First-principles data

| Crystal | Space group | System | Theory | Computed bandgap [eV] | expt. |
|---|---|---|---|---|---|
| YZrBi | No. 129 | - | LDA | 0.00 | - |
| LaAuO2 | R-3m | - | HSE06 | 3.76 | - |
| rock-salt BaO | Fm-3m | - | HSE06 | 3.32 | band gap 4.0 eV (rocksalt) |
| CuCdGaS3 | No. 8 | - | r2SCAN0 | 2.32 | - |
| CsNa2SbSe3S | No. 8 | - | PBEsol | 1.61 | - |
| SbBiTeSe2 | No. 8 | - | HSE06+D3(BJ) | 0.92 | SbBiTeSe2 (phase not stated): band gap 0.3 eV (single crystal, approximate, bulk gap of topological insulator) |
| KB2TaO6 | R-3 | - | HSE06 | 5.10 | - |
| CsAgBr2 | No. 166 | - | TASK | 4.16 | - |
| BaRh2Si | No. 166 | - | PBEsol+DMFT | 0.00 | - |
| hexagonal chromium disilicide | - | uniaxial strain ε = -1.2% along [0001] | r2SCAN | 0.56 | unstrained CrSi2 (C40 hexagonal, P6222): band gap 0.35 eV (indirect) |
| Ba5In | No. 123 | -1.2% biaxial strain parallel to (100) | AM05 | 0.00 | - |
| zinc(II) oxide | - | -2% biaxial strain parallel to (10-10) | DD-PBE0 | 2.95 | unstrained ZnO (P63mc): band gap 3.3 eV (298 K) |
| TaAgZnIn | No. 99 | cell parameters taken from ZrAgZnIn | HSE06 | 0.00 | - |
| CdZn3O4 | No. 115 | - | PBEsol | 0.17 | CdZn3O4 (alloy, P63mc): band gap 2.46 eV (film, near-band-edge luminescence) |
| Sc2InGaN4 | P4mm | - | HSE06 | 1.42 | - |
| SrRh2B2 | No. 70 | - | r2SCAN | 0.00 | - |
| ScInAl2N4 | No. 166 | - | HSE06 | 2.69 | - |
| TiSi2C3 | P3m1 | at 20 GPa | GW (G₀W₀@PBEsol) | 1.66 | - |
| stannite-type Cu2CdSnTe4 | - | - | HSE06 | 0.73 | - |
| ScAlN2 | No. 141 | -0.75% biaxial strain parallel to (001) | HSE06 | 2.07 | - |
| Hf3ZrCN3 | No. 25 | - | HISS | 0.00 | - |
| Ag2CuAl9 | No. 164 | - | HSE12s | 0.00 | - |
| vanadium(IV) selenide | No. 160 | external pressure of 1 GPa | MGGAC | 0.17 | - |
| RbLiWO4 | No. 82 | uniaxial ε_[001] = -3.6%, ε_⊥ = 0 | HSE06 | 6.55 | - |
| CuNbAl2 | No. 123 | - | HSE06 | 0.00 | - |
| K3Au2I | No. 123 | - | HSE06 | 0.52 | - |
| MgPd2Sb | No. 71 | - | PBEsol | 0.00 | - |
| ZnAl2O4 spinel | Fd-3m | - | HSE06 | 5.99 | - |
| Ti3Ga | No. 139 | - | PBEsol | 0.00 | - |
| V3AgCu | No. 107 | - | HSE06 | 0.00 | - |
| CsNaLiTaS4 | I-4 | at 1 GPa | vdW-DF3-opt2 | 2.47 | - |
| Y2Sc2CSn2 | No. 139 | - | rVV10 | 0.00 | - |